Calculated properties

Crystal & Space group & Case & Method & Remark & Calculated smallest direct gap [eV] & observed \\
\hline
Fe2TiO5 & Cmc21 & +1.5% uniaxial strain along [100] & revPBE & - & 0.845 & unstrained Fe2TiO5 (alloy, Cmcm): smallest direct gap 2.16 eV (diffuse reflectance) \\
Mg2SiGeO6 & Cm & sheared by +3.38% between the [010] and [100] axes & revPBE+D3(BJ) & - & 3.606 & - \\
Ag2BiO3 & Pc & +3.38% shear strain between [100] and [010] & HSE03 & - & 1.450 & Ag2BiO3 (Pnn2): optical gap 1.25 eV (roughly, at an unstated temperature, by spectroscopic ellipsometry, on a polycrystal) \\
beta-lead(II) fluoride & - & (001) in-plane biaxial strain of +1.2% & DFT-PBE & - & 4.470 & unstrained PbF2 (CaF2 type, Fm-3m): band gap 5.0 eV (approximate) \\
wurtzite CuI & P63mc & - & DFT (LDA) & - & 1.685 & CuI (F-43m): band gap 2.94 eV (300 K, direct) \\
Sr6N2BiAs & Fm-3m & fixed Sr6N2BiSb cell & DFT-PBE & - & 0.283 & - \\
beta-silicon nitride & P63/m & starting from the P63 structure & hybrid DFT (HSE06) & - & 6.004 & Si3N4 (γ, spinel, Fd-3m): band gap 5.05 eV \\
orthorhombic tridymite (SiO2) & C2221 & +1% uniaxial strain along [100], other dimensions held & PBE0@PBE & - & 8.107 & unstrained SiO2 (P42/mnm): optical gap 8.75 eV (single crystal, 290 K, optical absorption threshold) \\
BeCdNCl & P3m1 & at 5 GPa & DFT (LDA) & - & 0.508 & - \\
Cu3AsS4 & Pmn21 & - & SCAN & doubtful: the gap is so narrow that the bands may be crossed or inverted & 0.130 & smallest direct gap 1.44 eV (optical and photocurrent spectra) \\
Cd3Sn2MgO6 & P4mm & - & LAK & - & 0.760 & - \\
Li2CdZnP2 & R3m & - & HSE06@PBE & - & 1.830 & - \\
ZnHgBr4 & - & 2D form, fixed CdZnBr4 cell & DFT-PBE & - & 2.084 & - \\
ZnHg2Te3 & C2 & (100) in-plane biaxial strain of +1% & revPBE & - & 0.844 & - \\
CdPbSSe & R3m & (0001) in-plane biaxial strain of +1.5% & LAK & - & 1.993 & - \\
zirconium(IV) sulfide & Pa-3 & - & DFT-PBEsol & doubtful: the gap is so narrow that the bands may be crossed or inverted & 0.362 & - \\
ZrHf2GeO8 & C2/m & - & DFT (r2SCAN) & - & 2.444 & - \\
half-Heusler MgLiP & F-43m & - & revPBE & - & 2.375 & - \\
Zn2SSe & R3m & +1.2% uniaxial strain along [0001] & DFT-PBE & - & 1.214 & - \\
ZnCd2STe2 & Imm2 & (001) in-plane biaxial strain of +1% & HSE06@PBE & - & 1.549 & - \\
PbGeTi2O6 & I4mm & - & MS2 & - & 2.771 & - \\
AlBN2 & P-6m2 & - & optB86b-vdW & - & 2.306 & - \\
AlCuAsCl & R3m & (0001) in-plane biaxial strain of -1.2% & DFT-PBEsol & - & 0.916 & - \\
SnTiMg4O8 & F-43m & sheared by +3% between the [110] and [001] axes & DFT-PBE & - & 2.982 & - \\
thorium brannerite (ThTi2O6) & - & under uniaxial strain of +1% in the [001] direction & DFT-PBEsol & - & 3.269 & - \\
lanthanum oxychloride & P4/nmm & - & HSE06@PBE & - & 6.186 & - \\
Ag2Na2Cl3Br & Pmm2 & +1.6% biaxial strain in the (001) plane & DFT-PBE & - & 2.234 & - \\
aluminum antimonide & F-43m & (001) in-plane biaxial strain of -1.2% & HSE06@PBE & - & 2.029 & unstrained AlSb (F-43m): smallest direct gap 2.3 eV (300 K) \\
Pb3Sn9O16 & C222 & - & DFT (r2SCAN) & - & 0.609 & - \\
Hf2CaBaO6 & Fm-3m & - & DFT-PBE & - & 3.677 & - \\
WTeMo2O12 & I4mm & - & HSE06@PBE & - & 2.726 & - \\
CdMg3O4 & Pm-3m & (110) in-plane biaxial strain of -1% & hybrid DFT (HSE06) & - & 4.791 & - \\